HSE06+D3 predicts that rock salt NaF (space group Fm-3m) has an elastic stiffness constant C<sub>33</sub> of 129 GPa, an elastic stiffness constant C<sub>44</sub> of 28.9 GPa and an elastic stiffness constant C<sub>66</sub> of 28.9 GPa. When it is measured, the C44 is 28.1 GPa (cubic, single crystal, 298 K).
rVV10 predicts that C15 HfZn<sub>2</sub> (space group Fd-3m) has a net spin moment of 0.2 μ_B/atom.
HSE06 with spin-orbit coupling predicts that K1 P3 Si2 (space group C2/c) (geometry: r2SCAN) has a computed smallest valence-to-conduction band separation at the same k-point of 1.76 eV.
BLYP predicts that BaNd<sub>2</sub>CuO<sub>5</sub> (barium neodymium copper oxide) (space group P4/mbm) (remark: of the electrons alone, at long wavelengths) has an index of refraction of 2.33 and a Δn of 0.153.
r2SCAN meta-GGA gives A15 Cr<sub>3</sub>Ir a μ<sub>spin</sub>(Cr) of 2.04 Bohr magnetons.
r2SCAN+D4 predicts that Heusler Mn<sub>2</sub>VAl (space group Fm-3m) has an enthalpy of formation of -0.4 eV per atom.
HSE06 with spin-orbit coupling predicts that Cs<sub>2</sub>Ag<sub>2</sub>TiS<sub>4</sub> (cesium silver titanium sulfide) (space group P4<sub>2</sub>/mcm) (structure relaxed with r2SCAN+rVV10) has a computed smallest valence-to-conduction band separation at the same k-point of 2.88 eV.
r2SCANh predicts that gray As (remark: it relaxed far from the starting structure) has an elastic stiffness constant C<sub>33</sub> of 7.3 GPa, an elastic stiffness constant C<sub>44</sub> of 1.8 GPa and an elastic stiffness constant C<sub>66</sub> of 49.4 GPa. In the lab, it shows a C33 of 59.11 GPa (295 K, quoted from Pace et al.), a C44 of 22.57 GPa (295 K, quoted from Pace et al.) and a C66 of 50 GPa (single crystal, ultrasonic pulse echo).
r2SCAN meta-GGA gives cubic perovskite BaIrO<sub>3</sub> a μ<sub>spin</sub>(Ir) of 0.28 Bohr magnetons.
revPBE predicts that La2 O6 S1 (space group C2/c) has a V/N of 14 A^3/atom.
BLYP predicts that BiMg<sub>2</sub>VO<sub>6</sub> (bismuth magnesium vanadium oxide) (space group Pnma) has an ε(0) of 12.
HSE06 hybrid DFT predicts that rock salt PbS has an enthalpy of formation of -0.6 eV per atom. When it is measured, the formation enthalpy is -98.6 kJ/mol (298 K).
HSEsol, Reuss's bound, as under hydrostatic pressure predicts that trippkeite (CuAs<sub>2</sub>O<sub>4</sub>) has a bulk modulus B of 28 GPa.
B3LYP predicts that orthorhombic NdGaO<sub>3</sub> has a highest phonon frequency as q → 0 including the nonanalytic term of 661 cm^-1.
optB88-vdW predicts that C4 Cd1 K2 N4 (space group Fd-3m) has an elastic stiffness constant C<sub>33</sub> of 22.4 GPa, an elastic stiffness constant C<sub>44</sub> of 1.7 GPa and an elastic stiffness constant C<sub>66</sub> of 1.7 GPa.
PBE0 gives Ta<sub>4</sub>AlC<sub>3</sub> MAX phase an enthalpy of formation of -0.7 eV per atom.
LAK gives OsSe2 (space group Pa-3) an a-axis length of 6.045 Å. Experiment gives it a = 5.945 Å (pyrite type).
optB88-vdW gives La3CuGeSe7 (space group P63) a V/N of 26 A^3/atom. Measurements on it find a volume of 25.46 Å³/atom (diffraction).
r2SCAN+D3 gives Ba<sub>2</sub>HgS<sub>5</sub> (barium mercury sulfide) (space group Pnma) a V/N of 27 A^3/atom. Experimentally, it has a volume of 27.67 Å³/atom (293 K, diffraction).
HSE06 with spin-orbit coupling predicts that BiTeCl (space group P63mc) (on the r2SCAN+rVV10 structure) has a computed smallest valence-to-conduction band separation at the same k-point of 0.81 eV. As measured, it has a band gap of 0.7 eV (polar hexagonal layered, optical spectroscopy).
TASK gives monoclinic NaSbS<sub>2</sub> (geometry: r2SCAN) a computed electronic band gap of 1.7 eV. In experiments on it, the band gap is 1.73 eV (monoclinic, powder, 300 K, UV-Vis diffuse reflectance).
DFT-LDA predicts that CsGdHgSe<sub>3</sub> (cesium gadolinium mercury selenide) (space group Cmcm) (remark: in its own antiferromagnetic order) has a net spin moment of 0.0 μ_B/atom.
HSEsol predicts that β-brass (CuZn) has a Debye temperature (Θ<sub>D</sub>) of 322 K. Measurements on it find a Debye temperature of 299 K.
AM05 predicts that cubic Laves phase CeAl<sub>2</sub> has a bulk modulus B of 78 GPa. As measured, it has a bulk modulus of 69 GPa.